Computed values

## Sr2S3 in P-1
MGGAC results
remark: doubtful
harmonic mean of the directional hole effective masses: 1.111 mₑ

## SrLu2HfO6 in R-3
DFT (r2SCAN) results
harmonic mean of the directional hole effective masses: 3.257 mₑ

## CdMg3O4 in R-3m
hybrid DFT (HSE06) results
remark: doubtful
harmonic mean of the directional hole effective masses: 0.939 mₑ

## Pb2SnZnS4 in Pm, pressure: 8 GPa
DFT (LDA) results
harmonic mean of the directional hole effective masses: 0.388 mₑ

## C10H6Ga2F4N4 in C2/m
HISS results
remark: doubtful
harmonic mean of the directional hole effective masses: 2.469 mₑ

## SiBiSe3 in R-3
rev-vdW-DF2 results
remark: doubtful: two programs disagree under rev-vdW-DF2
harmonic mean of the directional hole effective masses: 0.332 mₑ

## C13H16Ru in P212121, at 4 GPa
HLE17 results
remark: doubtful
harmonic mean of the directional hole effective masses: 8.041 mₑ

## chalcopyrite CuGaTe2, uniaxial strain ∥ [100]: +3%
optB88-vdW results
remark: doubtful: the gap is so narrow that the bands may be inverted
harmonic mean of the directional hole effective masses: 0.090 mₑ
measured: CuGaTe2 (I-42d): hole mass 0.65 m_e (powder, doped, 300 K, density-of-states mass from measured Seebeck and Hall data)

## C14H12Cl6Si2 in P-1, at 1.5 GPa
r²SCAN+D3(BJ) results
remark: doubtful
harmonic mean of the directional hole effective masses: 2.546 mₑ

## NaSrHgBi in F-43m, -1.5% biaxial strain in the (001) plane
DFT (LDA) results
remark: doubtful: the gap is so narrow that the bands may be inverted
harmonic mean of the directional hole effective masses: 0.170 mₑ

## SiCl2F3I in Cmce, pressure: 2 GPa
rVV10 results
harmonic mean of the directional hole effective masses: 1.100 mₑ

## Sr2Ca2AsBiO in I4mm
DFT (r2SCAN) results
remark: doubtful
harmonic mean of the directional hole effective masses: 0.317 mₑ

## K3AsP2 in C2/c
optPBE-vdW results
remark: doubtful
harmonic mean of the directional hole effective masses: 2.644 mₑ

## Cs2CuAuCl2Br4 in I4/mmm, uniaxial ε_[100] = -3%, ε_⊥ = 0
DFT (r2SCAN) results
remark: doubtful
harmonic mean of the directional hole effective masses: 0.288 mₑ

## ordered In0.2Ga0.2Al0.6Sb in Cm, under biaxial strain of +1.6% in the (001) plane, other dimensions fixed
DFT (r2SCAN) results
harmonic mean of the directional hole effective masses: 0.135 mₑ
strain energy E_s: 5.663 meV/atom
⟨σ_∥⟩ (tension positive): 1.817 GPa

## Ba3HfTi2O9 in Amm2, -1.5% biaxial strain in the (010) plane
DFT (PBEsol) results
harmonic mean of the directional hole effective masses: 1.247 mₑ
strain energy E_s: 6.780 meV/atom
⟨σ_∥⟩ (tension positive): -5.289 GPa